Simulation summary

LDA run on Nb2Si2CGe3 in Cmm2 finished: mean density of states in a window of roughly ±0.4 eV centred on EF = 0.416 states/eV per atom
LDA run on NbP in Fm-3m finished: average volume per atom = 15.6 Å³ per atom
SevenNet-l3i5 (machine-learned potential) run on ScPb2TaO6 in Amm2, +2.4% biaxial strain in the (010) plane finished: strain energy = 9.744 meV/atom, mean in-plane stress σ∥ (positive = tensile) = 4.381 GPa
AM05 run on hexagonal NiSe finished: mean density of states in a window of roughly ±0.2 eV centred on EF = 0.655 states/eV per atom, average Fermi velocity = 4.026 10⁵ m/s
MACE-MPA-0 (machine-learned potential) run on HfTi2Ta2N5 in R3m finished: lowest zone-centre optic mode frequency (negative when imaginary) = 24.65 cm-1
vdW-DF-C09 run on ordered InSe0.75S0.25 in P3m1 finished: harmonic mean of the directional hole effective masses = 0.109 mₑ
PBEsol run on m-LaNbO4, -1% biaxial strain in the (010) plane finished: average volume per atom = 13.5 Å³ per atom [measured: unstrained LaNbO4 (C2/c): volume = 13.85 Å³/atom (diffraction)]
PBE run on Ca6GaN5 in P6_3/mcm, on the lattice of Sr6GaN5 finished: electron effective mass m* = 0.30 mₑ
LAK run on Sb2Se2Te, two-dimensional (2D) nanosheet, -1.5% biaxial strain in its plane (remark: doubtful) finished: VBM depth below vacuum = 5.60 eV
PBEsol run on TeMoO6 in P4/mbm, at 10 GPa (remark: doubtful) finished: harmonic mean of the directional hole effective masses = 1.737 mₑ
HSE06 run on GaAlO3 in R3m finished: theoretical energy gap = 4.80 eV [measured: GaAlO3 (alloy, R-3c): band gap = 6.45 eV (film, XPS energy-loss onset)]
PBE run on Sb in P6_3/mmc (remark: doubtful) finished: mean density of states in a window of roughly ±0.4 eV centred on EF = 0.455 states/eV per atom
MACE-MPA-0 (machine-learned potential) run on Hf5ZrN6 in P-6m2 finished: lowest zone-centre optic mode frequency (negative when imaginary) = 60.34 cm-1
PBE run on WCrB8 in C2/m, +3.6% biaxial strain in the (001) plane finished: cell parameter a = 7.744 angstrom, lattice parameter b = 3.031 angstrom, c = 7.340 angstrom, ρ = 6.282 g/cm³, mean nearest-neighbor separation = 1.862 angstrom, distance from boron to the closest atom in its first coordination shell = 1.775 angstrom
PBEsol run on AlB2-type NbB2 in P6/mmm (remark: without LO-TO splitting) finished: maximum zone-center phonon frequency (no LO-TO splitting) = 810 cm-1
LDA run on CdSn2CuO4 in P4mm, at 1 GPa (remark: doubtful) finished: mean density of states in a window of roughly ±0.2 eV centred on EF = 0.123 states/eV per atom
CHGNet 0.3.0 (machine-learned potential) run on CdCo2O3 in Cm finished: average volume per atom = 13.7 Å³ per atom
r2SCAN run on RhAl3 in Pm-3m finished: average volume per atom = 14.3 Å³ per atom
PBEsol0 run on ordered HgS0.5Se0.5 in P-4m2, -0.5% biaxial strain in the (001) plane finished: theoretical energy gap = 0.00 eV
LDA run on Ta in Fm-3m finished: mean density of states in a window of roughly ±0.2 eV centred on EF = 1.255 states/eV per atom, average Fermi velocity = 5.527 10⁵ m/s
PBEsol run on HfSnO4 in Cmmm, +1% uniaxial strain along [010] finished: electron effective mass m* = 0.33 mₑ
r2SCAN run on MnInF5 in Cmcm finished: net spin moment = 0.00 μB per atom
PBE run on MoSi2-type TaNi2 finished: mean density of states in a window of roughly ±0.2 eV centred on EF = 0.450 states/eV per atom, average Fermi velocity = 4.103 10⁵ m/s
rSCAN run on CuF2, two-dimensional (2D) nanosheet finished: electron affinity = 6.41 eV